ZnRhHf4 (space group P4/mmm, no. 123), (001) plane strained biaxially by +1%
functional: DFT-PBEsol
average volume per atom: 18.7 A^3/atom

In2Zn2CdO6 (space group R3m, no. 160), (11-20) plane strained biaxially by -3%
functional: DFT (r2SCAN)
average volume per atom: 13.1 A^3/atom

Zr2InN3 (space group C2/m, no. 12)
functional: DFT-PBEsol
average volume per atom: 12.1 A^3/atom

Al2B4N3P3 (space group C222)
functional: PET-OMat-S (machine-learned potential)
average volume per atom: 10.3 A^3/atom

Ni3AgAu2In6 (space group R-3), +4.5% biaxial strain in the (0001) plane
functional: HSE12
average volume per atom: 21.0 A^3/atom

Tl3BO3 (space group P6_3/m, no. 176)
functional: DFT (LDA)
average volume per atom: 18.7 A^3/atom
measured: volume = 20.09 Å³/atom (diffraction)

AuPd2Sc3 (space group P4/mmm, no. 123)
functional: MACE-MPA-0 (machine-learned potential)
average volume per atom: 18.7 A^3/atom

AsS2 (space group C2/m)
functional: r²SCAN+D3(BJ)
average volume per atom: 20.7 A^3/atom

CuNb2CS2 (space group P3m1, no. 156)
functional: r²SCAN+SOC
average volume per atom: 14.7 A^3/atom

Pt4Cu (space group I4/m, no. 87), (001) plane strained biaxially by -1.6%
functional: DFT-PBEsol
average volume per atom: 14.3 A^3/atom

In2SrP2 (space group R-3m, no. 166)
functional: OFR2
average volume per atom: 25.9 A^3/atom
measured: In2SrP2 (P63/mmc): volume = 25.86 Å³/atom (90 K, diffraction)

GeC (space group P4_2/mnm, no. 136)
functional: r²SCAN+D3(BJ)
average volume per atom: 12.4 A^3/atom

Ni3W (space group Pm-3m, no. 221)
functional: EAM (force field)
average volume per atom: 11.7 A^3/atom

RuO4 (space group C2/c, no. 15)
functional: r²SCAN+D3(BJ)-ATM+SOC
average volume per atom: 14.9 A^3/atom

AlIn3Se6 (space group R3, no. 146), (0001) plane strained biaxially by -0.75%
functional: DFT-PBEsol
average volume per atom: 23.9 A^3/atom

W2O2Cl5F (space group C2/m, no. 12)
functional: r²SCAN+rVV10
average volume per atom: 22.6 A^3/atom

Pd2Ti (space group I4/mmm, no. 139), uniaxially strained by -1% along [001]
functional: hybrid DFT (HSE06)
average volume per atom: 15.1 A^3/atom

InN, uniaxially strained by +3% along [1-100]
functional: PET-OMat-S (machine-learned potential)
average volume per atom: 16.3 A^3/atom
measured: unstrained InN (P63mc): volume = 15.39 Å³/atom (diffraction)

VTe4 (space group P4/mcc, no. 124)
functional: DFT (r2SCAN)
average volume per atom: 28.9 A^3/atom

K2NiF4-type SnBa2O4
functional: r²SCAN+D3(BJ)-ATM
average volume per atom: 16.3 A^3/atom
measured: volume = 16.17 Å³/atom (diffraction)

Ta2CSeTe (space group Cm, no. 8)
functional: HSE06+D3(BJ)
average volume per atom: 17.0 A^3/atom

PtMg2 (space group I4/mcm, no. 140)
functional: SevenNet-l3i5 (machine-learned potential)
average volume per atom: 19.1 A^3/atom

AlNiGe (space group F-43m, no. 216), uniaxially strained by +0.8% along [110]
functional: HSEsol
average volume per atom: 14.2 A^3/atom

Ga2In2PSb3 (space group Cm, no. 8), P = 6 GPa
functional: DFT-PBEsol
average volume per atom: 26.5 A^3/atom